First-principles data

HfAu2 in I4/mmm by DFT (LDA) → lattice constant a 3.498 Å, lattice constant c 8.589 Å; vs experimental value: a = 3.52 Å (MoSi2 type)
fluorite-type LaH2 in Fm-3m, no. 225 by BEEF-vdW → net magnetic moment 0.00 μB/atom
stibnite Sb2S3 in Pnma by HSEsol → bulk modulus 26 GPa; vs experimental value: bulk modulus 26.9 GPa (pressure-volume equation of state)
Tl3AsS4 fangite by revTPSS → volume 27.7 Å³/atom; vs experimental value: volume 27.39 Å³/atom (diffraction)
pyrochlore Y2Ti2O7 by DFT (r2SCAN) → lattice constant a 10.095 Å; vs experimental value: a = 10.093 Å (pyrochlore, 273 K, regression of lattice parameter data, value at 0 C)
Zr5Ge3 in P6_3/mcm, no. 193 by vdW-DF2 → lattice constant a 8.255 Å, lattice constant c 5.750 Å; vs experimental value: a = 7.993, c = 5.597 Å (Mn5Si3 type)
CoF2 in P42/mnm by r²SCAN-L → spin moment of Co 2.58 μB; vs experimental value: ordered moment 2.57 μB (rutile, powder, for Co, neutron diffraction)
Tl3CuNb2Se12 in P2_1/c, no. 14 by r²SCAN+rVV10 → volume 26.4 Å³/atom; vs experimental value: volume 26.09 Å³/atom (175 K, diffraction)
Na2Ti3O7 in P21/m by hybrid DFT (HSE06) → formation energy -2.90 eV/atom; vs experimental value: formation enthalpy -3481.9 kJ/mol (monoclinic, 298 K)
RbOs2O6 in Fd-3m, no. 227 by rVV10 → longitudinal speed of sound 5.78 km/s, transverse speed of sound 3.35 km/s, Debye temperature 449 K; vs experimental value: Debye temperature 230 K (beta-pyrochlore, powder, 1 K, calorimetric, specific heat)
Rb in Im-3m by revTPSS → lattice constant a 5.705 Å; vs experimental value: a = 5.605 Å (bcc)
Na2SrGeS4 in R3c by DFT-PBE → lattice constant a 23.902 Å, lattice constant c 7.011 Å; vs experimental value: a = 23.543, c = 6.946 Å (296 K, diffraction)
diamond (C) by AM05 → bulk modulus 452 GPa; vs experimental value: bulk modulus 443 GPa (diamond, polycrystal, CVD diamond)
Ca(OH)2 in P-3m1, no. 164 by revPBE+D3 → formation energy -1.90 eV/atom; vs experimental value: formation enthalpy -986.09 kJ/mol, or -2.044 eV/atom (portlandite, 298 K)
rock-salt PbTe in Fm-3m, no. 225 by PBEsol, Reuss's bound at 300 K, on the crystal relaxed again in that → bulk modulus 42 GPa; vs experimental value: bulk modulus 41.1 GPa (303 K)
rock-salt TiC by PET-OMat (a learned potential that was trained on PBE), at its own relaxed structure and not DFT's → volume 10.2 Å³/atom; vs experimental value: volume 10.13 Å³/atom (diffraction)